First-principles data

tetragonal Cd₄Te₂SeS [P4̄2m] by PBE -> volume 32.4 Å^3/atom
monoclinic GaAl₂ [C2/m] by PET-OMAD-S (machine-learned potential) -> volume 16.5 Å^3/atom
L12 AgAu₃ by EAM (force field) -> volume 16.8 Å^3/atom
tetragonal YCrO₄ [I4₁/a] by PBEsol -> volume 11.5 Å^3/atom; vs experiment: YCrO4 (I41/amd): volume 13.17 Å³/atom (diffraction)
tetragonal CuBiOTe [P4/nmm] by PBE -> volume 20.0 Å^3/atom
orthorhombic InGaAl₂P₃As [Pmm2] by PET-OMat-S (machine-learned potential) -> volume 22.8 Å^3/atom
tetragonal Ba₂ZrPbO₆ [P4/mmm] by r²SCAN -> volume 15.3 Å^3/atom
beta-Si₃N₄ by CHGNet 0.3.0+D3(BJ) (machine-learned potential) -> volume 10.4 Å^3/atom; vs experiment: volume 10.39 Å³/atom (150 K, diffraction)
clinopyroxene MgGeO3 [C2/c] by MACE-MPA-0 (machine-learned potential) -> volume 11.3 Å^3/atom; vs experiment: volume 10.88 Å³/atom (293 K, diffraction)
Mg2CdHg3S6 [Cm] by r²SCAN -> volume 24.7 Å^3/atom
rhombohedral Li₃In₂ [R3̄m] by PET-MAD-S 1.6 (machine-learned potential) -> volume 18.9 Å^3/atom; vs experiment: volume 19.18 Å³/atom (diffraction)
monoclinic AlIn₃PAs₃ [Pm] by PET-OMAD-S (machine-learned potential) -> volume 26.0 Å^3/atom
MnP-type NiSi [Pnma] by PET-OMat-S (machine-learned potential) -> volume 12.1 Å^3/atom; vs experiment: volume 12.10 Å³/atom (diffraction)
hexagonal VSi₂ by PBEsol -> volume 12.4 Å^3/atom; vs experiment: volume 12.82 Å³/atom (diffraction)
hcp Li [P6₃/mmc] by PET-OMat-S (machine-learned potential) -> volume 20.1 Å^3/atom; vs experiment: volume 21.34 Å³/atom (78 K, diffraction)
LaNiPt4 [Cmmm] by PBEsol -> volume 17.5 Å^3/atom
InGaAl2O6 [Cm] by SevenNet-l3i5 (machine-learned potential) -> volume 11.2 Å^3/atom
trigonal InYAl₂N₄ [P3m1] by PBE -> volume 13.8 Å^3/atom
CdTe by PBEsol -> volume 34.2 Å^3/atom; vs experiment: volume 34.01 Å³/atom (diffraction)
O3-type NaCoO₂ by r2SCAN+rVV10 -> volume 9.2 Å^3/atom
fcc Ca [Fm-3m] by r²SCAN -> volume 43.3 Å^3/atom; vs experiment: volume 43.93 Å³/atom (298 K, diffraction)
monoclinic ordered InSe₀.₅S₀.₅ [Cm] by PBE+D3(BJ) -> volume 27.7 Å^3/atom
In5GaP3As3 [Cm] by PBEsol -> volume 25.8 Å^3/atom
rhombohedral Y₃GaO₆ [R3] by SevenNet-l3i5 (machine-learned potential) -> volume 13.5 Å^3/atom